DFT-PBEsol predicts that CsBrCl$_{2}$ [P6$_{3}$/mmc, hexagonal] has an average high-frequency dielectric constant of 2.426, a n$_{avg}$ (long-wavelength limit, mean over directions) of 1.558 and a refractive index difference n$_{e}$ − n$_{o}$ of 0.424.
LDA+U predicts that CaRb$_{2}$Cl$_{2}$Br$_{2}$ [I4/mmm, tetragonal] has an average high-frequency dielectric constant of 2.725, a n$_{avg}$ (long-wavelength limit, mean over directions) of 1.651 and a refractive index difference n$_{e}$ − n$_{o}$ of 0.018.
DFT-PBEsol predicts that ordered Cd$_{0.25}$Zn$_{0.75}$Te [Amm2, orthorhombic] (remark: doubtful) has an average high-frequency dielectric constant of 9.131 and a n$_{avg}$ (long-wavelength limit, mean over directions) of 3.022.
DFT (LDA) predicts that AgAsCO [P2$_{1}$/m, monoclinic] (remark: doubtful) has an average high-frequency dielectric constant of 6.291 and a n$_{avg}$ (long-wavelength limit, mean over directions) of 2.508.
DFT-PBEsol gives PbSnMg$_{2}$S$_{2}$Se$_{2}$ [Cm, monoclinic] (-1% uniaxial strain parallel to [001]) (remark: doubtful) an average high-frequency dielectric constant of 11.02 and a n$_{avg}$ (long-wavelength limit, mean over directions) of 3.319.
DFT-PBEsol gives Al$_{2}$GaAs$_{3}$ [P31m, trigonal] (remark: doubtful) an average high-frequency dielectric constant of 10.59, a direction-averaged lattice contribution to the thermal conductivity at 300 K of 32.20 W/(m·K), a κ$_{lat}$ ⊥ c at 300 K of 32.09 W/(m·K), a lattice thermal conductivity κ$_{L}$ along c at 300 K of 32.44 W/(m·K), an orientation-averaged phonon thermal conductivity at 300 K for isotopically pure material of 32.51 W/(m·K) and a n$_{avg}$ (long-wavelength limit, mean over directions) of 3.254.
AM05 predicts that Si [P4$_{3}$2$_{1}$2, tetragonal] (remark: doubtful) has an average high-frequency dielectric constant of 23.59 and a n$_{avg}$ (long-wavelength limit, mean over directions) of 4.857. In experiments on Si (amorphous), the refractive index is 3.6 (at 1060 nm, 298 K). In experiments on Si (diamond, Fd-3m), the electronic permittivity is 11.7 (300 K).
DFT-r2SCAN predicts that zincblende MgSe [F$\bar{4}$3m, cubic] ((111) plane strained biaxially by -1.2%) has an average high-frequency dielectric constant of 4.246, a n$_{avg}$ (long-wavelength limit, mean over directions) of 2.061 and a refractive index difference n$_{e}$ − n$_{o}$ of 0.005. Measurements on unstrained MgSe (phase not stated) find a refractive index of 2.42 (at 589 nm). Measurements on unstrained MgSe (rock-salt, Fm-3m) find an electronic permittivity of 5.95.
r²SCAN+D3(BJ) predicts that BaCaCdO3 [Cmcm] has an average high-frequency dielectric constant of 4.018 and a n$_{avg}$ (long-wavelength limit, mean over directions) of 2.005.
DFT-r2SCAN predicts that Ba$_{2}$SiGeO$_{6}$ [P2$_{1}$, monoclinic] has an average high-frequency dielectric constant of 2.947 and a n$_{avg}$ (long-wavelength limit, mean over directions) of 1.717.
DFT-PBEsol gives Ca2MgSe3 [Immm] an average high-frequency dielectric constant of 6.158 and a n$_{avg}$ (long-wavelength limit, mean over directions) of 2.482.
EV93 gives Li$_{5}$NaH$_{4}$At$_{2}$ [C222, orthorhombic] an average high-frequency dielectric constant of 4.382 and a n$_{avg}$ (long-wavelength limit, mean over directions) of 2.093.
EV93 gives ordered In$_{0.2}$Al$_{0.8}$Sb [I$\bar{4}$m2, tetragonal] an average high-frequency dielectric constant of 11.44 and a n$_{avg}$ (long-wavelength limit, mean over directions) of 3.383.
r²SCAN+D4 gives AuKCsCl [R3m, rhombohedral] an average high-frequency dielectric constant of 3.070, a n$_{avg}$ (long-wavelength limit, mean over directions) of 1.752 and a refractive index difference n$_{e}$ − n$_{o}$ of -0.056.
DFT-PBEsol gives BiCa$_{2}$K$_{2}$As [P4mm, tetragonal] (remark: doubtful) an average high-frequency dielectric constant of 6.662 and a n$_{avg}$ (long-wavelength limit, mean over directions) of 2.581.
EV93 predicts that Au$_{3}$NaK$_{2}$C$_{6}$ [C2/m, monoclinic] has an average high-frequency dielectric constant of 3.997 and a n$_{avg}$ (long-wavelength limit, mean over directions) of 1.999.
DFT-PBEsol predicts that AuMgCsSe$_{2}$ [Cmme, orthorhombic] (using the CsMgAuTe$_{2}$ cell parameters) has an average high-frequency dielectric constant of 4.661 and a n$_{avg}$ (long-wavelength limit, mean over directions) of 2.159.
r²SCAN+D3(BJ)-ATM gives ordered Mg$_{0.5}$Hg$_{0.5}$S [Pmc2$_{1}$, orthorhombic] an average high-frequency dielectric constant of 5.474 and a n$_{avg}$ (long-wavelength limit, mean over directions) of 2.340.
DFT-PBEsol gives PtSr$_{2}$O$_{4}$ [Cmmm, orthorhombic] (remark: doubtful) an average high-frequency dielectric constant of 4.345 and a n$_{avg}$ (long-wavelength limit, mean over directions) of 2.085.
r²SCAN+D3(BJ) gives CdZn3S4 [Amm2] an average high-frequency dielectric constant of 5.473 and a n$_{avg}$ (long-wavelength limit, mean over directions) of 2.339.
HLE16 gives SnGeSi$_{4}$ [I$\bar{4}$m2, tetragonal] (remark: doubtful) an average high-frequency dielectric constant of 12.37 and a n$_{avg}$ (long-wavelength limit, mean over directions) of 3.517.
r²SCAN+D3(BJ) predicts that Ti$_{2}$K$_{2}$O$_{5}$ [C2/m, monoclinic] has an average high-frequency dielectric constant of 3.369 and a n$_{avg}$ (long-wavelength limit, mean over directions) of 1.835.
AK13 predicts that LuCaNaH$_{6}$ [P$\bar{6}$, hexagonal] ((0001) plane strained biaxially by -0.5%) has an average high-frequency dielectric constant of 3.370, a n$_{avg}$ (long-wavelength limit, mean over directions) of 1.836 and a refractive index difference n$_{e}$ − n$_{o}$ of 0.067.
DFT-r2SCAN predicts that TiCu$_{2}$BaS$_{3}$Se [P1, triclinic] (remark: doubtful) has an average high-frequency dielectric constant of 7.348 and a n$_{avg}$ (long-wavelength limit, mean over directions) of 2.711.
DFT-PBEsol predicts that Hf$_{2}$SrBa$_{3}$Se$_{6}$S$_{2}$ [C2, monoclinic] has an average high-frequency dielectric constant of 5.552 and a n$_{avg}$ (long-wavelength limit, mean over directions) of 2.356.
r²SCAN+D3(BJ) gives LiNbO3-type TiMgO$_{3}$ [R3c, rhombohedral] ((10$\bar{1}$0) plane strained biaxially by +1%) an average high-frequency dielectric constant of 4.655 and a n$_{avg}$ (long-wavelength limit, mean over directions) of 2.158. When unstrained TiMgO3 (geikielite (hexagonal), R-3) is measured, the refractive index is 2.19 (mean index).
DFT-PBEsol predicts that chalcopyrite GaAgS$_{2}$ [I$\bar{4}$2d, tetragonal] (-1.5% uniaxial strain parallel to [001]) (remark: doubtful) has an average high-frequency dielectric constant of 7.556 and a n$_{avg}$ (long-wavelength limit, mean over directions) of 2.749. In the lab, unstrained GaAgS2 (I-42d) shows an electronic permittivity of 5.7 (optical reflectivity). In the lab, unstrained GaAgS2 (chalcopyrite, I-42d) shows a refractive index of 2.32.
DFT-PBEsol predicts that Ag$_{2}$SiS$_{3}$ [Cc, monoclinic] (under 4 GPa) has an average high-frequency dielectric constant of 7.787 and a n$_{avg}$ (long-wavelength limit, mean over directions) of 2.791.
DFT-r2SCAN predicts that Ag$_{6}$SrF$_{8}$ [R$\bar{3}$, rhombohedral] (-3% uniaxial strain parallel to [1$\bar{1}$00]) (remark: doubtful) has an average high-frequency dielectric constant of 3.421 and a n$_{avg}$ (long-wavelength limit, mean over directions) of 1.849.
DFT-PBEsol gives RbKMg2Sb2 [No. 99] (remark: doubtful) an average high-frequency dielectric constant of 7.757 and a n$_{avg}$ (long-wavelength limit, mean over directions) of 2.785.
DFT-r2SCAN gives HgLiRbTe$_{2}$ [Cmme, orthorhombic] an average high-frequency dielectric constant of 5.106 and a n$_{avg}$ (long-wavelength limit, mean over directions) of 2.260.
DFT-PBEsol predicts that ordered Mg$_{0.5}$Cd$_{0.5}$S [P$\bar{4}$m2, tetragonal] has an average high-frequency dielectric constant of 5.042, a n$_{avg}$ (long-wavelength limit, mean over directions) of 2.245 and a refractive index difference n$_{e}$ − n$_{o}$ of -0.017.